[DFT-PBE] HfW2O6 in C2, No. 5: calculated electronic band gap = 0.3 eV
[MACE-MPA-0 (machine-learned potential)] L10 PtZn in P4/mmm, No. 123, -1.2% biaxial strain in the (001) plane: volume per atom = 14 A^3/atom; vs expt.: unstrained PtZn (P4/mmm): volume 14.40 Å³/atom (diffraction)
[PET-OMat-S (machine-learned potential)] MnNi4Co5 in P3m1, No. 156, -3% uniaxial strain along [1-100]: energy difference ΔE with respect to the unstrained lattice = 7.872 meV per atom, σ_uniaxial (tensile > 0) = -7.798 GPa
[HSE06+D3(BJ)-ATM] Y6InAlN8 in C2/m, No. 12, +0.75% uniaxial strain along [100]: calculated electronic band gap = 1.7 eV
[DFT-PBEsol] bromellite (beryllium oxide): lattice constant a = 2.696 angstrom, c = 4.378 angstrom, ρ = 3.014 g/cm3, average nearest-neighbor distance ⟨d_NN⟩ = 1.646 angstrom, minimum first-shell distance around O = 1.646 angstrom, largest O–ligand distance in the first coordination shell = 1.654 angstrom; vs expt.: a = 2.7, c = 4.38 Å (wurtzite), density 3.01 g/cm³ (theoretical density)
[DFT-PBEsol] rocksalt cesium fluoride in Fm-3m, No. 225: volume per atom = 26 A^3/atom; vs expt.: volume 27.11 Å³/atom (diffraction)
[r2SCAN+rVV10] Sn2BiNbO6 in Amm2, No. 38: direction-averaged hole mass m_h (harmonic mean) = 0.760 m₀
[EAM (force field)] Fe5Ni in Cmmm, No. 65, +0.75% biaxial strain in the (001) plane: energy difference ΔE with respect to the unstrained lattice = 1.496 meV per atom, avg. in-plane stress (+ = tension) = 2.790 GPa
[r2SCAN+rVV10] WV3SeTe7 in Pm, No. 6, +1% biaxial strain in the (001) plane: D(E) averaged from about 0.4 eV below to about 0.4 eV above E_F = 0.630 states/eV per atom, energy difference ΔE with respect to the unstrained lattice = 2.011 meV per atom, avg. in-plane stress (+ = tension) = 1.318 GPa
[PBE+D3(BJ)] CsSnClI2 in P4/mmm, No. 123, at 4 GPa: volume per atom = 37 A^3/atom
[SCAN] KScNb2O6 in P4/mmm, No. 123: D(E) averaged from about 0.2 eV below to about 0.2 eV above E_F = 0.495 states/eV per atom
[PBE+D3(BJ)] TaNb3Te8 in P3m1, No. 156: ρ = 8.221 g/cm3, average nearest-neighbor distance ⟨d_NN⟩ = 2.778 angstrom, lattice constant a = 3.624 angstrom, c = 26.29 angstrom, average distance from the Te site to its 3 nearest neighbors = 2.779 angstrom